According to LDA, HgCdSTe (R3m, rhombohedral) has a volume of 28.9 Å³ per atom.
According to MACE-MPA-0+D3(BJ) (machine-learned potential), AgAuO2 (P2/m, monoclinic) (1/1 superlattice) has a volume of 14.5 Å³ per atom.
According to PBEsol, BaSrHgSn (P4/mmm, tetragonal) (2/2 superlattice) has a volume of 33.5 Å³ per atom.
At the LAK level, SnGeO4 (I-4m2, tetragonal) shows a volume of 12.2 Å³ per atom.
At the PBEsol level, Ti2SiGe (Pmc21) (1 + 1 superlattice) shows a volume of 15.1 Å³ per atom.
According to r²SCAN+D4, In2SeS (P2/m, monoclinic) (1/1 superlattice) has a volume of 25.4 Å³ per atom.
At the LDA level, MgNbFeCo (P4/nmm) (1 + 1 superlattice) shows a volume of 12.8 Å³ per atom.
When Cu3Sn (Cmcm) is measured, the volume is 14.28 Å³/atom (293 K, diffraction). At the HSE06 level, Cu3Sn (I4/mmm) shows a volume of 14.5 Å³ per atom.
At the PBEsol level, Sc2Ru (P4/mmm, tetragonal) shows a volume of 18.8 Å³ per atom.
According to PBEsol, Cu2As2SeS (Pmc21, orthorhombic) (1/1 superlattice) has a volume of 20.0 Å³ per atom.
At the PBEsol level, CsKRbAu3As2 (R-3m, rhombohedral) (2/2 superlattice) shows a volume of 28.9 Å³ per atom.
At the PET-OMat-S (machine-learned potential) level, Y2CrFeIn (Pmmm, orthorhombic) (1/1 superlattice) shows a volume of 21.7 Å³ per atom.